With HSE06, we obtain for cubic V4N (Pm-3m, cubic) (remark: without LO-TO splitting) a highest Γ-point phonon frequency of 731 1/cm.
With PBEsol, we obtain for hexagonal CoPdS2 (P-6m2, hexagonal) (remark: without LO-TO splitting) a highest Γ-point phonon frequency of 435 1/cm.
With HSE06+D3(BJ), we obtain for monoclinic C12H32N2S9 (C2, monoclinic) (remark: without LO-TO splitting) a highest Γ-point phonon frequency of 3443 1/cm.
With SevenNet-l3i5 (machine-learned potential), we obtain for tetragonal Co4IrNiAl6 (P4mm, tetragonal) (remark: without LO-TO splitting) a highest Γ-point phonon frequency of 383 1/cm.
Calculations on Y6Ga2O (Fm-3m) with MACE-MPA-0 (machine-learned potential) (remark: without LO-TO splitting) yield a highest Γ-point phonon frequency of 287 1/cm.
With PET-OMat-S (machine-learned potential), we obtain for orthorhombic AgCuHgGeTe4 (Ama2, orthorhombic) (remark: without LO-TO splitting) a highest Γ-point phonon frequency of 179 1/cm.
Calculations on tetragonal CO2 (P4_2/mnm, tetragonal) with rev-vdW-DF2 (remark: without LO-TO splitting) yield a highest Γ-point phonon frequency of 2332 1/cm. Measurements on CO2 (alpha-CO2 (cubic), Pa-3) find a highest zone-centre phonon of 2344 cm⁻¹ (film, 65 K, infrared transmission spectroscopy).
Calculations on BaTa2As2O11 (R-3m) with PBEsol (remark: without LO-TO splitting) yield a highest Γ-point phonon frequency of 1049 1/cm.
With PET-OMat-S (machine-learned potential), we obtain for Fe7Co5MnNi (P4mm) (remark: without LO-TO splitting) a highest Γ-point phonon frequency of 278 1/cm.
Calculations on monoclinic Sr2RuZnO6 (C2/m, monoclinic) with CHGNet 0.3.0 (machine-learned potential) (remark: without LO-TO splitting) yield a highest Γ-point phonon frequency of 662 1/cm.
With PET-OMat-S (machine-learned potential), we obtain for cubic Ba2WTiO6 (Fm-3m, cubic) (remark: without LO-TO splitting) a highest Γ-point phonon frequency of 666 1/cm.
Calculations on monoclinic Cu4Al3 (C2/m, monoclinic) with PET-MAD-S 1.6 (machine-learned potential) (remark: doubtful: it relaxed to a cell whose proportions differ from the given one's by over 8%; without LO-TO splitting) yield a highest Γ-point phonon frequency of 335 1/cm.
Calculations on tetragonal Co2Pd5Cu (I4/mmm, tetragonal) with MACE-MPA-0 (machine-learned potential) (remark: without LO-TO splitting) yield a highest Γ-point phonon frequency of 242 1/cm.
Calculations on triclinic PSnF7 (P-1, triclinic) with rVV10 (remark: without LO-TO splitting) yield a highest Γ-point phonon frequency of 788 1/cm.
Calculations on TlNbF8 (Amm2) (on the lattice of ScNbF8) with PBEsol (remark: without LO-TO splitting) yield a highest Γ-point phonon frequency of 678 1/cm.
With PET-OMAD-S (machine-learned potential), we obtain for orthorhombic Hg3Be2Se4Te (Imm2, orthorhombic) (remark: without LO-TO splitting) a highest Γ-point phonon frequency of 486 1/cm.
Calculations on monoclinic Ba2SnIn (Cm, monoclinic) with PET-MAD-S 1.6 (machine-learned potential) (remark: without LO-TO splitting) yield a highest Γ-point phonon frequency of 155 1/cm.
Calculations on NaAlSiO4 (I-4) with SevenNet-0+D3(BJ) (machine-learned potential) (remark: without LO-TO splitting) yield a highest Γ-point phonon frequency of 946 1/cm.
With SevenNet-0 (machine-learned potential), we obtain for tetragonal Ti2Ru2Co2ZnAl (P-4m2, tetragonal) (remark: without LO-TO splitting) a highest Γ-point phonon frequency of 312 1/cm.
Calculations on hexagonal Mo3Co2Ni (P-6m2, hexagonal) with HSE06 (remark: doubtful; without LO-TO splitting) yield a highest Γ-point phonon frequency of 270 1/cm.
With rVV10, we obtain for C2N2Te3 (Pnma) (remark: without LO-TO splitting) a highest Γ-point phonon frequency of 2080 1/cm.
With PET-OMat-S (machine-learned potential), we obtain for tetragonal NaNi2AlSe4 (I-42m, tetragonal) (remark: without LO-TO splitting) a highest Γ-point phonon frequency of 331 1/cm.
Calculations on La4Au3Li (Pmm2) with PBEsol (remark: without LO-TO splitting) yield a highest Γ-point phonon frequency of 345 1/cm.
With r²SCAN, we obtain for a 2D sheet of As2Se3 (remark: without LO-TO splitting) a highest Γ-point phonon frequency of 261 1/cm.